Simulation summary

[PBEsol] ordered AlP0.5As0.5 in P-4m2, tetragonal: volume = 21.7 A^3/atom
[PBE+D3(BJ)] ordered Hf0.5Zr0.5S2 in P2/m, monoclinic: volume = 21.7 A^3/atom
[PET-OMat-S (machine-learned potential)] RbLi2CaSe4 in I4mm, tetragonal (remark: without LO-TO splitting): top zone-centre optical mode = 435 cm-1
[LDA] YScIn2N4 in R-3m, rhombohedral: volume = 12.4 A^3/atom
[LAK] Ni3Sn2In2 in C2/m, monoclinic: DOS near EF (about ±0.2 eV) = 0.419 states/eV per atom
[TPSS] PdNi2 in P63/mmc: magnetization M = 0.60 Bohr magnetons per atom
[r2SCAN] MgCdZrGeO6 in R3, rhombohedral: orientationally averaged effective hole mass (harmonic average) = 1.952 m_e
[PBE] MoAl2 in I41/amd, +1% biaxial strain in the (001) plane: unit cell dimension a = 3.938 Å, lattice constant c = 23.78 Å, D_calc = 5.400 g/cm³, average nearest-neighbor distance = 2.644 Å, shortest bond length from Mo to its first coordination sphere = 2.641 Å, d_max from Mo to its first coordination shell = 3.086 Å
[PBEsol] TiMo in Cmmm, orthorhombic, +1.2% shear strain between [100] and [010]: softest optical mode frequency at q = 0 (negative if unstable) = 175.2 cm-1
[HSE06] lead nickel tungstate in Fm-3m, cubic, +2% uniaxial strain along [001]: maximum spin magnetic moment on a single atom = 1.747 Bohr magnetons
[PBEsol] Nb7MoN8 in Pmm2, +1.6% biaxial strain in the (010) plane: volume = 10.6 A^3/atom
[PET-OMat-S (machine-learned potential)] HfNb3Si4 in Pm: volume = 15.9 A^3/atom
[EAM (force field)] ordered Mo0.5W0.5Co3 in P-6m2, hexagonal: volume = 12.2 A^3/atom
[LDA] YSc2InN4 in I-4m2, tetragonal: volume = 12.1 A^3/atom
[GW (G0W0@PBE)] SrPbTi2O6 in I4mm: calculated direct band gap = 3.517 eV
[PBEsol] Fe2Co3Cu3 in P4mm, tetragonal: unit cell dimension a = 3.556 Å, lattice constant c = 6.944 Å, D_calc = 9.063 g/cm³, average nearest-neighbor distance = 2.442 Å
[rev-vdW-DF2] MnFeBr6 in R3: unit cell dimension a = 6.378 Å, lattice constant c = 17.97 Å, D_calc = 4.646 g/cm³, average nearest-neighbor distance = 2.503 Å, shortest bond length from Br to its first coordination sphere = 2.496 Å, d_max from Br to its first coordination shell = 2.553 Å
[r2SCAN+D3(BJ)] Ga3PAs2 in P3m1: average electron effective mass = 0.07 m_e
[HSE06@PBE] AlN, sheet: ionization energy = 6.23 eV
[EAM (force field)] α-titanium: volume = 17.9 A^3/atom [experiment: volume 17.66 Å³/atom (diffraction)]
[LDA] BaPbTiSnO6 in F-43m, +2.4% uniaxial strain along [001], other dimensions held: calculated band gap = 2.89 eV
[PBE] ScPb2TaO6 in P4/mmm: volume = 13.8 A^3/atom
[SevenNet-0 (machine-learned potential)] BaAl2SnO6 in Imm2, orthorhombic: volume = 11.5 A^3/atom
[r2SCAN] zinc-blende lithium fluoride: energy relative to the rock-salt phase = 48.56 meV per atom